Calculated properties

HSE06 gives La₃ZnIn₂ (P4/mmm, #123) (+0.75% biaxial strain in the (001) plane) a calculated band-gap energy of 0.00 eV. In the lab, ZnO2 (Pa-3) shows a band gap of 4.6 eV (nanostructure, optical absorption). LDA predicts that ZnO₂ (Pa3̄, #205) has a calculated band-gap energy of 2.21 eV. HSEsol gives Ca₂ZnNi₂ (Immm, #71) a calculated band-gap energy of 0.00 eV. HSE06 gives Ag₂GaBTe₄ (I4̄, #82) a calculated band-gap energy of 1.68 eV. B3PW91 gives K₂SCl₆ (Fm3̄m, #225) a calculated band-gap energy of 3.29 eV. HSE06 predicts that TaAu3 (I4/mmm) has a calculated band-gap energy of 0.00 eV. HSE03 gives Ga₃Al₂As₄Sb (R3m, #160) a calculated band-gap energy of 0.51 eV. In the lab, Be3N2 (Ia-3) shows a band gap of 3.8 eV (film, ellipsometry). DD-RSH-CAM gives β-Be₃N₂ a calculated band-gap energy of 5.43 eV. PBEsol predicts that Ta4ZrTi3Si4 (C2/m) (remark: doubtful: it relaxed to a cell whose proportions differ from the given one's by over 8%) has a calculated band-gap energy of 0.00 eV. HSE06 predicts that ZrAl2Ga (I4/mmm) (on the lattice of ZrAl2Si) has a calculated band-gap energy of 0.00 eV. RS-DDH+SOC gives SrGa2H6 (R3m) a calculated band-gap energy of 4.04 eV. DD-RSH-CAM predicts that LuCuO2 (R-3m) has a calculated band-gap energy of 4.68 eV.